Pb4V2O21Se6 [#43] (on the r2SCAN structure) was studied in r²SCAN0, where its calculated VBM–CBM gap equals 4.5 eV.

BaTe4O9 [#15] was studied in revPBE, where its calculated VBM–CBM gap equals 3.0 eV.

Tl-2212 (Cu2CaBa2Tl2O8) was studied in r²SCAN+rVV10, corrected for spin-orbit coupling, where its calculated VBM–CBM gap equals 0.0 eV.

Within PBE0, Ga5Gd3O12 garnet (on the r2SCAN structure) is found to have a calculated VBM–CBM gap of 5.9 eV. Measurements on it find a band gap of 5.7 eV (garnet, 298 K).

Within HSE06, Bi7O5F11 [#5] (remark: it relaxed far from the starting structure) is found to have a calculated VBM–CBM gap of 5.3 eV. Experiment gives Bi7O5F11 (C2) a band gap of 4.05 eV (UV-vis diffuse reflectance).

rhombohedral S [#148] was studied in r²SCAN0, where its calculated VBM–CBM gap equals 4.2 eV. As measured, S (orthorhombic, Fddd) has a band gap of 2.6 eV.

Within B3LYP, GaGd4SbS9 [#41] is found to have a calculated VBM–CBM gap of 3.5 eV. In experiments on it, the band gap is 2.41 eV (orthorhombic).

inverse spinel Fe2MgO4 [#74] (on the r2SCAN+U structure) was studied in r²SCAN0, where its calculated VBM–CBM gap equals 4.2 eV.

Within revPBE+D3, ZrSnS3 [Pnma] is found to have a calculated VBM–CBM gap of 0.7 eV. In experiments on it, the band gap is 1.21 eV (powder, optical measurement).

Within DD-RSH-CAM with spin-orbit coupling, monoclinic WZnO4 (on the r2SCAN structure) is found to have a calculated VBM–CBM gap of 5.5 eV.

ZnS2 [Pa-3] (on the r2SCAN structure) was studied in r²SCANh, where its calculated VBM–CBM gap equals 2.5 eV. Experimentally, it has a band gap of 2.7 eV.

Within vdW-DF2, hexagonal GaS is found to have a calculated VBM–CBM gap of 0.8 eV. Experiment gives it a band gap of 2.5 eV.